formula; symmetry; system; measured; method; remark; result
Si₂CGe; No. 115; neutral lithium at an interstitial site, 32-atom host supercell, chemical potentials taken from the elemental phases; -; r2SCAN+D3(BJ)-ATM+SOC; doubtful: it includes the strain energy of another functional's geometry; formation energy 0.44 eV
PdAu₃(100) surface; No. 139; d_slab = 8.1 Å; -; GGA-PBEsol; -; density of states within about 0.2 eV of the Fermi level 0.356 states/eV per atom
Ga₃Al₂P₄As(100) surface; No. 44; d_slab = 5.9 Å; -; GGA-PBE; -; surface energy 0.81 J/m²
In₅GaSe₆; -; 2D sheet; -; GGA-PBEsol; doubtful; ionization potential 5.89 eV
calcite-type NaNO₃; -; -; -; DFT-LDA; -; "calculated widest gap near the Fermi level 2.913 eV; calculated gap between filled and empty levels 2.913 eV"
MoSiC₂; No. 115; with +1% equibiaxial strain parallel to (001) in the ordered crystal's frame; -; GGA-PBE; -; density of states within about 0.4 eV of the Fermi level 0.661 states/eV per atom
CdZnSe2; P3m1; (11-20) surface, 10.3 Å film; bulk CdZnSe2 (alloy, F-43m): band gap = 2.1 eV (experimental value quoted from Adachi's 2009 compilation); r2SCAN+D3(BJ)-ATM; -; calculated smallest direct gap 2.030 eV
LaSbO₄; No. 60; -; -; GGA-PBEsol; -; "lattice constant a 5.406 Å; lattice constant b 12.95 Å; lattice constant c 5.137 Å; density 5.998 g/cm³; mean distance to the nearest neighbour 2.047 Å; shortest distance between two atoms 1.950 Å"
GaP(110) surface; -; d_slab = 9.6 Å; electron affinity = 3.74 eV ((110) face, photoemission ionisation energy less the band gap); HSE06@PBE; -; electron affinity 4.17 eV
MoPO5; P4/n; neutral P vacancy, 28-atom cell, from the pure elements; -; GGA-PBEsol; -; formation energy 5.55 eV
rhombohedral Bi2Te3; R-3m; sheet, 2 layers; Bi2Te3 (R-3m): ionisation energy = 5.3 eV (photoemission threshold); r²SCAN; -; ionization potential 5.25 eV
SrSbSe₃; No. 148; -; -; PBE+rVV10L; -; calculated smallest direct gap 1.561 eV
HfTi₂(110) surface; No. 12; d_slab = 8.6 Å; -; DFT-LDA; -; surface energy 2.22 J/m²
BeZn3O4; I-42m; neutral Zn vacancy (site 1 of 2), 32-atom cell; -; GGA-PBEsol; -; "net spin moment of the cell 2 μB; largest spin moment on one atom 0.335 μB"
MgTaNbO₆; No. 113; neutral niobium antisite on the tantalum site, calculated in a cell of 36 atoms; -; HSE06@PBE; -; "calculated widest gap near the Fermi level 4.321 eV; calculated gap between filled and empty levels 4.321 eV"
ScNbO₄(001) surface; No. 88; d_slab = 5.3 Å; -; GGA-PBE; -; surface energy 0.56 J/m²
Co₂PtSi₆(10-10) surface; No. 164; d_slab = 6.6 Å; -; GGA-PBEsol; -; work function 4.94 eV
OsS₂(100) surface; No. 58; d_slab = 13.5 Å; -; GGA-PBE; doubtful: it includes the strain energy of another functional's geometry; surface energy 2.07 J/m²
Cs₂Mg₂Br₃I₃; No. 187; neutral magnesium monovacancy, calculated in a cell of 30 atoms; -; PBE+D3; -; "net spin moment of the cell 1.997 μB; largest spin moment on one atom 0.372 μB"
RuAs₄(010) surface; No. 14; d_slab = 7.6 Å; -; HSE; -; calculated smallest direct gap 0.416 eV
InN(10-10) surface; -; d_slab = 6.1 Å; bulk InN (wurtzite, P63mc): band gap = 0.7 eV (298 K, approximate); r²SCAN; -; calculated smallest direct gap 0.768 eV
rock-salt GaN(001) surface; -; d_slab = 6.4 Å; GaN (P63mc): work function = 4.1 eV; revPBE+D3(BJ); -; work function 4.54 eV
CuIn₂(010) surface; No. 12; d_slab = 3.5 Å; -; GGA-PBEsol; doubtful; density of states within about 0.2 eV of the Fermi level 0.632 states/eV per atom
LiC(010) surface; No. 71; d_slab = 9.6 Å; -; GGA-PBE; -; calculated smallest direct gap 3.148 eV